orthorhombic PtCu3Mo4 [Cmm2]
functional: DFT (PBEsol)
density of states within about 0.2 eV of the Fermi level: 0.671 states/eV per atom

cubic Zn4OTe3 [P-43m], +3% biaxial strain in the (001) plane
functional: r2SCAN meta-GGA
remark: doubtful
density of states within about 0.2 eV of the Fermi level: 0.122 states/eV per atom

tetragonal Zr3CuN4 [I4/mmm]
functional: r2SCAN+D3(BJ)+SOC
density of states within about 0.2 eV of the Fermi level: 0.270 states/eV per atom

orthorhombic Ge2Sn4SiC [Amm2]
functional: HSE06 hybrid DFT
density of states within about 0.2 eV of the Fermi level: 0.092 states/eV per atom

W [Im-3m], +1.5% uniaxial strain along [110]
functional: r2SCAN meta-GGA
density of states within about 0.2 eV of the Fermi level: 0.401 states/eV per atom
mean Fermi velocity: 8.476 10⁵ m/s
Drude plasma energy (mean over directions): 7.442 eV
resistivity times mean free path, ρλ (mean over directions): 8.950 10⁻¹⁶ Ω m²
energy relative to the unstrained cell: 3.785 meV/atom
uniaxial stress, positive in tension: 5.246 GPa
lab value: W (Im-3m): product of resistivity and mean free path = 10.1 10⁻¹⁶ Ω m² (film, by Fuchs' model, Fuchs-Sondheimer fit of resistivity against thickness); unstrained W (Im-3m): plasma energy = 6.4 eV

HfMoGe4 [C2/m], on the lattice of NbMoGe4
functional: r2SCAN+SOC
density of states within about 0.2 eV of the Fermi level: 0.284 states/eV per atom

TaTi2Ru3 [P4/mmm]
functional: HSE06 hybrid DFT
density of states within about 0.2 eV of the Fermi level: 0.273 states/eV per atom

tetragonal GaZnPdRh [P4mm]
functional: WC
density of states within about 0.2 eV of the Fermi level: 0.341 states/eV per atom
mean Fermi velocity: 5.664 10⁵ m/s

tetragonal PdGe [P4/nmm]
functional: DFT (PBEsol)
density of states within about 0.2 eV of the Fermi level: 0.219 states/eV per atom
mean Fermi velocity: 7.549 10⁵ m/s
Drude plasma energy (mean over directions): 5.484 eV
Drude plasma energy (in the basal plane): 5.191 eV
Drude plasma energy (along c): 6.026 eV
resistivity times mean free path, ρλ (mean over directions): 16.70 10⁻¹⁶ Ω m²

WTiS2Se2 [P-6m2]
functional: DFT-LDA
density of states within about 0.2 eV of the Fermi level: 0.215 states/eV per atom

trigonal WTa5 [P-3m1], at 8 GPa
functional: HSE06 hybrid DFT
density of states within about 0.2 eV of the Fermi level: 0.782 states/eV per atom

TiVGe [I4/mmm], -0.5% uniaxial strain along [100]
functional: DFT-LDA
density of states within about 0.2 eV of the Fermi level: 0.599 states/eV per atom